First-principles data

Formula; Symmetry; System; Theory; Remark; Result; expt.
A15 V3Sn; -; -; LDA; -; μ_spin(V) 0.00 μ_B; -
orthorhombic Ba3 Cs2 O14 P4; P2_12_12_1, no. 19; with r2SCAN cell and atomic positions; HSE; -; theoretical E_g 6.59 eV; -
scheelite-type BaMoO4; I41/a; on the r2SCAN structure; G₀W₀@r2SCAN; -; theoretical direct band gap 6.57 eV; band gap = 4.43 eV (Urbach fit of absorption edge)
half-Heusler LuPtBi; F-43m, no. 216; -; r2SCAN+D3; -; unit-cell edge length a 6.586 angstrom; a = 6.586 Å (295 K, powder X-ray diffraction refinement)
cubic yttrium hexaboride; Pm-3m, no. 221; -; RPBE; -; "c33 440 GPa; c44 31.3 GPa; c66 31.3 GPa"; -
hexagonal Ag1 Gd1 Ge1; P-62m, no. 189; -; GGA-PBEsol; -; "longitudinal elastic wave velocity 4.20 km s⁻¹; transverse sound velocity 2.40 km s⁻¹; T_Debye 289 K"; -
Ru2TiSi; Fm-3m; -; rVV10; -; unit-cell edge length a 6.033 angstrom; a = 5.96 Å (L2_1, powder, XRD Rietveld refinement)
C15 HfZn2; Fd-3m, no. 227; -; GGA-PBEsol; -; ΔE_f -0.24 eV/atom; -
cubic diamond (carbon); -; -; HSE06+D3; -; electronic contribution to the dielectric constant 5.56; electronic permittivity = 5.5 (diamond)
RbOs2O6 beta-pyrochlore; -; -; r2SCAN+D3; -; μ_spin(Os) 0.65 μ_B; -
rock-salt NaCl; Fm-3m; -; AM05; -; "longitudinal elastic wave velocity 4.40 km s⁻¹; transverse sound velocity 2.57 km s⁻¹; T_Debye 297 K"; longitudinal speed of sound = 4.55 km/s (halite, isotropic polycrystal average), transverse speed of sound = 2.612 km/s (B1 rock salt, 300 K, ultrasonic measurement on single crystals), Debye temperature = 321 K (from elastic constants)
K3Cu3Th2S7; Cmcm; -; revPBE; -; ΔE_f -1.29 eV/atom; -
tetragonal Al2 Os1; I4/mmm, no. 139; -; GGA-PBEsol; -; ΔE_f -0.54 eV/atom; -
brucite magnesium hydroxide; -; -; r2SCAN+rVV10; the highest of several in any direction; wavenumber of the LO mode at the zone centre 3817 1/cm; -
PbCl2-type stannous chloride; -; -; rVV10; -; "unit-cell edge length a 7.744 angstrom; cell parameter along the b axis 4.440 angstrom; length of lattice vector c 9.203 angstrom"; a = 7.793, b = 4.43, c = 9.207 Å (diffraction, on the paper's own axes)
diopside (calcium magnesium metasilicate); C2/c, no. 15; -; revPBE+D3; -; "c33 259 GPa; c44 78.8 GPa; c66 76.5 GPa"; -
NiSO4·H2O; C2/c; -; rVV10; -; μ_spin(Ni) 1.60 μ_B; -
tetragonal zirconium silicate; I4_1/amd, no. 141; -; rev-vdW-DF2; -; K_0 215 GPa; bulk modulus = 227 GPa (zircon)
CsCl-type LuPd; Pm-3m, no. 221; -; LDA; -; ΔE_f -0.93 eV/atom; -
Ni2P; P-62m; -; HSE06+D3; -; μ_spin(Ni) 0.00 μ_B; -
B1 lithium hydride; -; -; LDA; -; zone-center transverse-optic mode frequency ω_TO 648 1/cm; zone-centre TO phonon = 584 cm⁻¹ (table mostly at 300 K)
PdIn; Pm-3m; -; vdW-DF3-opt2; -; ΔE_f -0.49 eV/atom; formation enthalpy = -122.8 kJ/mol (powder, 320 K, liquid-tin solution calorimetry)
Heusler Co2TiAl; Fm-3m; -; PBE+D3; -; unit-cell edge length a 5.762 angstrom; a = 5.848 Å (L2_1)
L12 Pd3Sn; Pm-3m, no. 221; -; r²SCAN; -; E_coh 4.37 eV/atom; -